2H-S₂W, +1.5% biaxial strain in the (0001) plane, other dimensions held | GFN1-xTB (tight binding) (remark: doubtful: it relaxed to a cell whose proportions differ from the given one's by over 8%) | computed lowest direct band-gap energy E_dir 1.912 eV [experiment: unstrained S2W (P63/mmc): smallest direct gap = 1.98 eV (300 K, A exciton transition energy, exciton binding not added)]
AsLaRh [#109], -2.25% biaxial strain in the (001) plane, other dimensions held | DFT (PBEsol) (remark: without LO-TO splitting) | highest-frequency Γ mode without LO–TO splitting 274 cm^-1
SrO2 [Cmcm], -3% uniaxial strain along [100], other dimensions held | DFT (r2SCAN) (remark: without LO-TO splitting) | highest-frequency Γ mode without LO–TO splitting 898 cm^-1 [experiment: unstrained SrO2 (I4/mmm): highest zone-centre phonon = 865 cm⁻¹ (powder, Raman)]
AsCuSbSn [#160] | DFT (PBEsol) | density of states within about 0.2 eV of the Fermi energy 0.471 states/eV per atom | mean magnitude of the group velocity on the Fermi surface 5.594 10⁵ m/s | G_Hill 12.62 GPa | VRH Young's modulus 35.18 GPa | elastic modulus C11 75.64 GPa | elastic modulus C12 51.72 GPa
Hf2MoPt [P4/mmm] | DFT (r2SCAN) | a-axis lattice constant 3.335 Å | lattice parameter c 6.483 Å | density 14.93 g/cm3 | average nearest-neighbour interatomic distance 2.850 Å | average bond length from Hf to its 14 closest atoms 3.051 Å
Ga₄SSe₂Te [#6] | r2SCAN+D3(BJ) | average electron effective mass 0.26 mₑ
MnCo2CuN [P4/mmm] | hybrid DFT (HSE06) | atomic volume 11.4 A^3/atom
As₂CsK₂Rb₃ [#156] | WC | density of states within about 0.2 eV of the Fermi energy 0.592 states/eV per atom
AgGaTe₂ [#122] | DFT (PBEsol) | density 6.022 g/cm3 | average nearest-neighbour interatomic distance 2.663 Å | a-axis lattice constant 6.271 Å | lattice parameter c 12.14 Å | average bond length from Ag to its 4 closest atoms 2.736 Å [experiment: density = 6.05 g/cm³ (chalcopyrite, X-ray), a = 6.301, c = 11.96 Å (chalcopyrite, 298 K)]
CaCuIr [#74] | DFT (PBEsol) | bulk modulus B0 127 GPa
BaAu2GeTe4 [I222] | mTASK | average electron effective mass 0.38 mₑ
Sc2GeSe4 [C2/m] | DFT-LDA (remark: without LO-TO splitting) | highest-frequency Γ mode without LO–TO splitting 283 cm^-1
GaPSe₄ [#112] | PET-OMat-S+D3(BJ) (machine-learned potential) (remark: doubtful: it relaxed to a cell whose proportions differ from the given one's by over 8%) | formation energy from the elements -0.24 eV/atom
Ca₃O₈Sn₂Sr [#6] | MACE-MPA-0 (machine-learned potential) (remark: without LO-TO splitting) | highest-frequency Γ mode without LO–TO splitting 572 cm^-1
Cd₂S₃Se₂Zn₃ [#160] | DFT (r2SCAN) | harmonic mean of the directional hole effective masses 0.401 mₑ
zinc-blende BP [#216], +2% uniaxial strain along [110], other dimensions held | DFT (r2SCAN) | strain-induced change in total energy 5.803 meV per atom | σ (uniaxial, tension positive) 7.803 GPa
HfMgZn₄ [#191] | DFT (PBEsol) | atomic volume 16.3 A^3/atom
Ag₂HgPbSTe₃ [#8] | DFT (r2SCAN) | density 6.692 g/cm3 | average nearest-neighbour interatomic distance 2.639 Å | a-axis lattice constant 8.918 Å | b lattice parameter 9.110 Å | lattice parameter c 7.726 Å | interaxial angle β in the conventional cell 124.8 deg
As₃Ga₄P [#8] | DFT (r2SCAN) | average bond length from As to its 4 closest atoms 2.443 Å | average bond length from P to its 4 closest atoms 2.390 Å
wurtzite BeS [P63mc] | DFT (PBEsol) | lowest Γ-point phonon frequency excluding acoustic modes (imaginary reported as negative) 156.8 cm^-1
Ti4BN3 [Pm-3m], on the lattice of Zr4BN3 | DFT (r2SCAN) | density of states within about 0.2 eV of the Fermi energy 0.472 states/eV per atom
Ge₂PtSr [#166] | HISS+SOC | computed band gap 0.00 eV
C₄Hf₃Ta [#47] | rSCAN | computed band gap 0.00 eV
BaCaCu₂Zn₂ [#164] | DFT (r2SCAN) | formation energy from the elements -0.14 eV/atom
Ge₃Ni₄Sn₅ [#215], +1.6% uniaxial strain along [001] | DFT-LDA | strain-induced change in total energy 1.773 meV per atom | σ (uniaxial, tension positive) 2.088 GPa
Cs2WO2S2 [C2/c] | DFT (r2SCAN) | average electron effective mass 1.57 mₑ
InNi₂ [#227] | r2SCAN+rVV10 | formation energy from the elements -0.02 eV/atom
As₂KTa [#122], -0.8% biaxial strain in the (001) plane | DFT (r2SCAN) (remark: without LO-TO splitting) | highest-frequency Γ mode without LO–TO splitting 301 cm^-1
Au₂GaO₆Sc [#10] | SCAN+rVV10 | computed band gap 1.46 eV
infinite-layer SrCuO2 [P4/mmm], +6.75% shear strain between [110] and [001] | AM05 | density of states within about 0.2 eV of the Fermi energy 0.179 states/eV per atom | mean magnitude of the group velocity on the Fermi surface 6.719 10⁵ m/s | strain-induced change in total energy 9.785 meV per atom | shearing stress 3.554 GPa
As₃Ga₅P₂ [#119], on the lattice of In5P2As3 | PET-OMat-S (machine-learned potential) | lowest Γ-point phonon frequency excluding acoustic modes (imaginary reported as negative) 53.82 cm^-1
Zn2ZrTiO6 [R3] | r2SCAN+rVV10 | computed lowest direct band-gap energy E_dir 3.639 eV